First-principles data

compound & space group & case & method & theoretical minimum direct energy gap [eV] & experimental value \\
\hline
LaVI5O16 & P21/c & - & HSE06 & 3.76 & - \\
α-Sb₅O₇I & - & geometry from r2SCAN plus rVV10 nonlocal correlation & HSE06 with spin-orbit coupling & 3.36 & optical gap 3.3 eV (2MC, single crystal, 298 K, optical absorption edge) \\
monoclinic BaAl₄Se₇ & Pc, No. 7 & - & HSEsol & 3.37 & - \\
orthorhombic Ba₂In₂Se₅ & Pbca, No. 61 & - & vdW-DF-cx & 1.35 & - \\
spinel Yb₂CdS₄ & - & - & HSEsol & 1.98 & band gap 2.4 eV (powder, 300 K, optical) \\
calcite-type vanadium borate & - & - & HSEsol & 2.67 & - \\
orthorhombic EuCdGeSe₄ & Ama2, No. 40 & - & B3LYP & 2.17 & band gap 2.25 eV \\
rock salt sodium fluoride & Fm-3m, No. 225 & r²SCAN-relaxed geometry & QSGW with the vertex & 13.07 & band gap 11.5 eV (approximate) \\